InCuTi4C2 (space group P-6m2) was studied in LDA, where its formation energy equals -0.6 eV atom⁻¹.

Cd2ZnO3 (space group Cc) was studied in PBEsol, where its formation energy equals -1.1 eV atom⁻¹.

Within LDA, W2SrBaO8 (space group I-4) is found to have a formation energy of -3.1 eV atom⁻¹.

CoNiSe2 (space group R-3m) was studied in HSE06, where its formation energy equals -0.3 eV atom⁻¹.

Measurements on AuAg3Se2 (I4132) find a formation enthalpy of -77.17 kJ/mol (powder, 298.15 K, EMF of solid-state galvanic cells). AuAg3Se2 (space group R-3m) was studied in LDA (remark: doubtful: it includes the strain energy of another functional's geometry), where its formation energy equals 0.3 eV atom⁻¹.

Within PBEsol, K5RbP2 (space group P3m1) is found to have a formation energy of -0.2 eV atom⁻¹.

GaPSiSe (space group P3m1) was studied in PET-OMat-S+D3(BJ) (machine-learned potential), where its formation energy equals -0.3 eV atom⁻¹.

BiInO3 (space group R-3) was studied in PBEsol, where its formation energy equals -1.4 eV atom⁻¹.

B4Al3NP6 (space group R3m) was studied in HSE06, where its formation energy equals -0.4 eV atom⁻¹.

Sr4SbPBr2 (space group I-4m2) was studied in HSE06, where its formation energy equals -1.7 eV atom⁻¹.

Within LAK, NaSrBa2 (space group F-43m) is found to have a formation energy of 0.1 eV atom⁻¹.

Within rVV10, TiV2S4Se2 (space group P-3m1) is found to have a formation energy of -1.0 eV atom⁻¹.

NbTaCN (space group P-6m2) was studied in SevenNet-0 (machine-learned potential), where its formation energy equals -0.6 eV atom⁻¹.

AlMg2NO2 (space group Cmc2_1) was studied in SevenNet-l3i5 (machine-learned potential), where its formation energy equals -2.2 eV atom⁻¹.

Within PBEsol, Zn5HgS4Te2 (space group Cm) is found to have a formation energy of -0.5 eV atom⁻¹.

Co3PtMn4 (space group Im-3m) was studied in PBEsol, where its formation energy equals 0.0 eV atom⁻¹.

Ga3AlGeSb2Te (space group Cm) was studied in HSE06, where its formation energy equals -0.3 eV atom⁻¹.

Within PET-OMat-S (machine-learned potential), Ni6Zr2HfMg3 (space group Immm) is found to have a formation energy of -0.4 eV atom⁻¹.

PdLi2Sb (space group F-43m) was studied in WC, where its formation energy equals -0.7 eV atom⁻¹.

CaYZn2Ge2 (space group P-3m1) was studied in HSE06, where its formation energy equals -0.6 eV atom⁻¹.

Within LDA, LaGeTaO6 (space group P-31c) (remark: doubtful: it includes the strain energy of another functional's geometry) is found to have a formation energy of -3.0 eV atom⁻¹.

SrKP (space group F-43m) was studied in RPA@r2SCAN, where its formation energy equals -0.8 eV atom⁻¹.

GaV2Ta (space group P4/mmm) was studied in r2SCAN+rVV10, where its formation energy equals -0.2 eV atom⁻¹.

Within PBEsol, GaGe (space group P4/nmm) is found to have a formation energy of 0.2 eV atom⁻¹.